Simulation summary

## orthorhombic AgPd2Sr2 (Immm)
optB88-vdW results
remark: doubtful: it includes the strain energy of another functional's geometry
energy of formation: -0.6 eV/atom

## orthorhombic ZnAuSr2 (Amm2)
PET-MAD-S 1.6 (machine-learned potential) results
energy of formation: -0.5 eV/atom

## tetragonal ordered Zr2Si0.5Sn0.5 (I422)
DFT (r2SCAN) results
energy of formation: -0.6 eV/atom

## orthorhombic SnCdS2 (Amm2)
r2SCAN+rVV10 results
energy of formation: -0.5 eV/atom

## BeCdSeTe (I212121)
DFT (r2SCAN) results
energy of formation: -0.6 eV/atom

## orthorhombic AlAg4 (Cmmm)
DFT (r2SCAN) results
energy of formation: 0.1 eV/atom

## trigonal Al2VTi3C2 (P3m1)
hybrid DFT (HSE06) results
energy of formation: -0.8 eV/atom

## tetragonal In2Ni3PdZr2 (P-4m2)
DFT (PBEsol) results
energy of formation: -0.5 eV/atom

## tetragonal Zn3NbTi2 (P4/mmm)
r2SCAN+SOC results
energy of formation: -0.2 eV/atom

## monoclinic ScSbSe3 (P21/m)
hybrid DFT (HSE06) results
remark: doubtful: it includes the strain energy of another functional's geometry
energy of formation: -1.1 eV/atom

## rhombohedral Ge9Sn5 (R3m)
DFT (LDA) results
remark: doubtful: it includes the strain energy of another functional's geometry
energy of formation: 0.0 eV/atom

## orthorhombic STe2 (Fmmm)
RPA@r2SCAN results
energy of formation: 0.3 eV/atom

## cubic AlCoRuHf (F-43m)
hybrid DFT (HSE06) results
energy of formation: -0.7 eV/atom

## tetragonal ScAsO4 (I41/a)
MACE-MPA-0 (machine-learned potential) results
energy of formation: -2.4 eV/atom

## CaCu4In (F-43m)
WC results
energy of formation: -0.2 eV/atom

## Cs3Rb5S4 (Pm)
DFT (r2SCAN) results
energy of formation: -1.2 eV/atom

## rhombohedral OsNaF6 (R-3m)
DFT (r2SCAN) results
energy of formation: -2.3 eV/atom

## T′-CuLa2O4
DFT (PBEsol) results
energy of formation: -2.7 eV/atom

## Pb5Si3 (Pm)
MACE-MPA-0 (machine-learned potential) results
energy of formation: 0.4 eV/atom

## rhombohedral MgCaSe2 (R3m)
DFT (r2SCAN) results
energy of formation: -1.8 eV/atom

## tetragonal GaZr2 (I4/mcm)
LAK results
remark: doubtful: it includes the strain energy of another functional's geometry
energy of formation: -0.5 eV/atom
experiment: formation enthalpy -0.553 eV per atom (give or take 0.022, by direct synthesis calorimetry)

## orthorhombic AlV5 (Cmmm)
hybrid DFT (HSE06) results
energy of formation: -0.2 eV/atom

## monoclinic Ag4Hf4ScY3 (Cm)
DFT (PBEsol) results
energy of formation: -0.1 eV/atom

## TiIrRhIn (I-4m2)
hybrid DFT (HSE06) results
energy of formation: -0.8 eV/atom